Computed values

Mo1 Se2 Te2 W1 in P3m1, trigonal, 2 + 2 superlattice by rev-vdW-DF2 => volume 22.9 A^3/atom
InGaAs2 in P-4m2 by MACE-MPA-0 (machine-learned potential) => volume 26.7 A^3/atom
Bi2 Ni3 Sn2 in Cm, monoclinic by PBEsol => volume 18.9 A^3/atom
Cd4 S3 Se1 in Amm2, orthorhombic by PET-OMat-S (machine-learned potential) => volume 27.1 A^3/atom
Au1 Na1 O1 in Cmme, orthorhombic by AM05 => volume 18.7 A^3/atom
millerite (NiS) in R3m by PET-OMat-S (machine-learned potential) => volume 13.8 A^3/atom [measured: volume 14.02 Å³/atom (diffraction)]
F2 S1 Ta1 in P4/mmm, tetragonal by PBEsol => volume 19.1 A^3/atom
Al1 Co1 Nb1 Pt1 in Pmmm, orthorhombic by r2SCAN => volume 14.3 A^3/atom
Cd2 Se3 Zn1 in P3m1, trigonal by Stillinger-Weber (force field) => volume 25.9 A^3/atom
Ge2 O8 Si1 Sn1 in P1, triclinic, 2 + 2 superlattice by MACE-MPA-0 (machine-learned potential) => volume 17.2 A^3/atom
Mo6 Nb1 W1 in Pmmm, orthorhombic, 2 + 2 superlattice by PBE => volume 16.0 A^3/atom
BaSrMg4Bi4 in P-3m1, 2 + 2 superlattice by PBE => volume 33.8 A^3/atom
Cu3Ga in P63/mmc by SevenNet-0 (machine-learned potential) => volume 12.6 A^3/atom
Al3 In1 P4 in Amm2, orthorhombic by CHGNet 0.3.0 (machine-learned potential) => volume 21.9 A^3/atom
C1 N1 Nb1 Zr1 in P4/nmm, tetragonal, 2 + 2 superlattice by PBEsol => volume 11.4 A^3/atom
Ge1 S1 Se1 in P3m1, trigonal by PBE+D3(BJ) => volume 20.8 A^3/atom
Co2 Cu1 Ni1 Pt2 in Pmm2, orthorhombic, 1 + 1 superlattice by PBEsol => volume 12.3 A^3/atom
Al1 As2 B1 Ga2 N2 in Pc, monoclinic, 2 + 2 superlattice by SevenNet-l3i5 (machine-learned potential) => volume 15.0 A^3/atom
Mo1 W3 in R-3m, rhombohedral by PET-OMAD-S (machine-learned potential) => volume 15.6 A^3/atom
Mo1 Ta1 W6 in R-3m, rhombohedral, 1 + 1 superlattice by EAM (force field) => volume 16.1 A^3/atom
Ir1 Mo2 Nb2 Pt1 W2 in P1, triclinic, 4 + 4 superlattice by LDA => volume 15.5 A^3/atom
Ag1 Cu1 In2 S2 Se2 in C2, monoclinic, 1 + 1 superlattice by LDA => volume 23.0 A^3/atom
Ge3 Si3 Sn2 in Pm, monoclinic, 1 + 1 superlattice by GFN1-xTB (tight binding) => volume 25.1 A^3/atom
Ga1 O3 Sc1 in P63/mmc, hexagonal by MACE-MPA-0 (machine-learned potential) => volume 11.4 A^3/atom
Ta2NbVC2 in P3m1, 2 + 2 superlattice by revPBE => volume 13.5 A^3/atom
Cd1 Hg1 S2 in Pmc21, orthorhombic, 1 + 1 superlattice by PBEsol => volume 25.1 A^3/atom
S1 Se1 Sr2 in P4/mmm, tetragonal, 1 + 1 superlattice by PBE => volume 29.6 A^3/atom
C2 Nb2 S2 Sb1 Ta1 in Pmm2, orthorhombic, 1 + 1 superlattice by AM05 => volume 15.0 A^3/atom
ZrTiTa2Si3Ge in Pm, 1 + 1 superlattice by PBE => volume 16.6 A^3/atom
Cl4 Zr1 in P2/c, monoclinic by PBE+D3(BJ) => volume 27.2 A^3/atom [measured: volume 27.82 Å³/atom (diffraction)]
2H delafossite CuInO2 by LDA => volume 13.4 A^3/atom [measured: CuInO2 (R-3m): volume 13.60 Å³/atom (diffraction)]
Co2 Ni4 Pd1 Pt1 in P2/m, monoclinic, 1 + 1 superlattice by PBEsol => volume 11.7 A^3/atom